{"formula": "WMoRuNi", "sg": "Pmm2", "xc": "DFT-PBEsol", "transverse sound velocity v_t of the polycrystalline aggregate [km s⁻¹]": 2.876, "Debye temperature from elastic constants [K]": 401.2}
{"formula": "Ba3Cu6SiGe2", "sg": "C2/c, #15", "xc": "PET-OMAD-S (machine-learned potential)", "transverse sound velocity v_t of the polycrystalline aggregate [km s⁻¹]": 2.049, "Debye temperature from elastic constants [K]": 245.9}
{"formula": "NaLi2Y3S6", "sg": "C2/m", "xc": "DFT-PBEsol", "transverse sound velocity v_t of the polycrystalline aggregate [km s⁻¹]": 3.084, "Debye temperature from elastic constants [K]": 371.9}
{"formula": "TiCoIrAl", "sg": "P4222", "case": "on the lattice of TiCoNiAl", "xc": "DFT-r2SCAN", "transverse sound velocity v_t of the polycrystalline aggregate [km s⁻¹]": 3.386, "Debye temperature from elastic constants [K]": 487.7}
{"formula": "Al", "sg": "Fm-3m", "xc": "DFT (LDA)", "transverse sound velocity v_t of the polycrystalline aggregate [km s⁻¹]": 3.340, "Debye temperature from elastic constants [K]": 446.0, "lab value": "transverse speed of sound = 3.04 km/s (polycrystal, 295 K), Debye temperature = 428 K (low-temperature value)"}
{"formula": "CaZn2O3", "sg": "Immm, #71", "xc": "DFT (LDA)", "transverse sound velocity v_t of the polycrystalline aggregate [km s⁻¹]": 3.442, "Debye temperature from elastic constants [K]": 516.0}
{"formula": "CdSbTe2Cl", "sg": "C2/m, #12", "xc": "DFT-PBEsol", "transverse sound velocity v_t of the polycrystalline aggregate [km s⁻¹]": 1.484, "Debye temperature from elastic constants [K]": 158.4}
{"formula": "NbMnPd6", "sg": "P4/mmm, #123", "case": "at p = 10 GPa", "xc": "DFT-PBEsol", "transverse sound velocity v_t of the polycrystalline aggregate [km s⁻¹]": 3.030, "Debye temperature from elastic constants [K]": 418.4}